Calculated properties

spinel cadmium chromium selenide; PBEsol; volume 21.8 Å³ per atom [experiment: volume = 22.07 Å³/atom (diffraction)]
monoclinic WMoP₂As₂ (space group Cm), +2.25% biaxial strain in the (010) plane, other dimensions held; BLYP; density of states within about 0.2 eV of the Fermi level 0.181 states/eV per atom
Ag3InGa2Se6 (space group I-4); HSE06; calculated smallest direct gap 1.237 eV
Fr2AsOF5 (space group I4mm); r²SCAN+D4; static dielectric constant 5.1
trigonal Sc₂AuAl₃ (space group P3m1); r²SCAN; volume 18.6 Å³ per atom
monoclinic molybdenum diphosphide (space group C2/m); PBEsol; bulk modulus 196 GPa [experiment: MoP2 (Cmc21): bulk modulus = 238 GPa (equation-of-state fit to compression data)]
orthorhombic Ca₂CoCuO₄ (space group Immm), Immm order with 100% unlike pairs; PBEsol; volume 11.9 Å³ per atom
tetragonal CoAg₆Al (space group P4/mmm), +0.75% biaxial strain in the (001) plane; r²SCAN; density of states within about 0.4 eV of the Fermi level 0.327 states/eV per atom; largest spin moment on one atom 1.990 μB
tetragonal ordered Zr₀.₅Ti₀.₅O₂ (space group P4̄2₁m), -1% uniaxial strain along [001]; PBEsol; hole mass (harmonic mean over directions) 2.614 m_e; energy relative to the unstrained cell 1.418 meV/atom; uniaxial stress, positive in tension -3.832 GPa
hexagonal Hf₂ScN (space group P6₃/mmc); r²SCAN; lattice constant a 3.222 Å; lattice constant c 15.66 Å; density 9.814 g/cm³; mean distance to the nearest neighbour 2.496 Å; shortest distance from Hf to its first shell of neighbours 2.254 Å; longest distance from Hf to its first shell of neighbours 2.254 Å
rhombohedral Na₃LaCl₆ (space group R3); PBEsol; formation energy -2.06 eV per atom
Cd3ZnS4 (space group R-3m), at 12 GPa; SCAN+rVV10; median energy of the optical transitions 5.388 eV
Sc6Se5 (space group C2/m); r²SCAN; bulk modulus 78 GPa
tetragonal Hf₂Pd₂GaBi (space group P4̄m2); PET-OMat-S+D3(BJ) (machine-learned potential); lowest optical phonon at the zone centre (negative if imaginary) 91.05 cm⁻¹
cubic Cu₃AsS₄ (space group P4̄3m), -2.4% biaxial strain in the (001) plane, other dimensions held; PBEsol; density of states within about 0.2 eV of the Fermi level 0.247 states/eV per atom; energy relative to the unstrained cell 12.69 meV/atom; mean in-plane stress, positive in tension -4.874 GPa
monoclinic Ta₂NiAs (space group P2₁/m); LDA (remark: doubtful: it includes the strain energy of another functional's geometry); formation energy -0.40 eV per atom
tetragonal Pd₄CoNi₄ (space group I4/mmm); EAM (force field); elastic constant C44 77.51 GPa; Poisson's ratio (Hill average) 0.356; longitudinal speed of sound in a polycrystal 4.686 km/s; transverse speed of sound in a polycrystal 2.215 km/s; elastic Debye temperature 316.4 K
tetragonal Ta₈Ni₃Pt (space group I4₁22); EAM (force field); bulk modulus 167 GPa
cubic Pd₃Si (space group Pm3̄m), on the lattice of Ni3Si; LDA; density of states within about 0.2 eV of the Fermi level 0.249 states/eV per atom; mean Fermi velocity 3.406 10⁵ m/s
1T-zirconium ditelluride (space group P3̄m1); HSEsol; calculated band gap 0.00 eV
orthorhombic TaRh₂ (space group Immm); HSE06; formation energy -0.59 eV per atom
orthorhombic NiGaF₅ (space group Immm), on the lattice of ZnGaF5; PBEsol (remark: doubtful); mean electron effective mass 4.20 electron masses
cubic MgIn₅O₈ (space group F4̄3m); WC; density of states within about 0.4 eV of the Fermi level 0.079 states/eV per atom
orthorhombic WSn₂ (space group Fddd); r²SCAN; lattice constant a 5.528 Å; lattice constant b 9.577 Å; lattice constant c 18.94 Å; density 11.16 g/cm³; mean distance to the nearest neighbour 2.827 Å
Ag2FeCuSb2O8 (space group P-4); PBEsol; shear modulus (Hill average) 10.05 GPa; Young's modulus (Hill average) 28.29 GPa; elastic constant C11 146.1 GPa; elastic constant C12 80.38 GPa; elastic constant C13 38.01 GPa; elastic constant C33 31.60 GPa
orthorhombic Zn₅MnPt₆ (space group Immm); PBEsol+DMFT (remark: not the ground state); largest lasting moment of a d shell in the paramagnet 3.916 μB; largest instantaneous moment of a d shell 4.015 μB
orthorhombic Ru₂Sn₃Pb (space group Fmm2); r²SCAN; formation energy 0.00 eV per atom
cubic NbMo₄Co (space group F4̄3m); PBEsol (remark: not the ground state); mean distance to the nearest neighbour 2.708 Å; lattice constant a 7.249 Å; mean distance from the Mo site to its 6 nearest neighbours 2.563 Å
Ag3BiSe4 (space group Pc); WC; calculated band gap 0.00 eV
tetragonal BaCaMo₂O₈ (space group I4̄); LDA (remark: doubtful: it includes the strain energy of another functional's geometry); formation energy -2.84 eV per atom
tetragonal Ba₂TaPt₄Si₃ (space group P4̄m2); r²SCAN; elastic constant C33 149.4 GPa; elastic constant C44 57.05 GPa; Poisson's ratio (Hill average) 0.336; longitudinal speed of sound in a polycrystal 3.986 km/s; transverse speed of sound in a polycrystal 1.981 km/s; elastic Debye temperature 243.3 K
monoclinic Tl₂Ti₂O₇ (space group C2/m); HSE06; calculated band gap 3.24 eV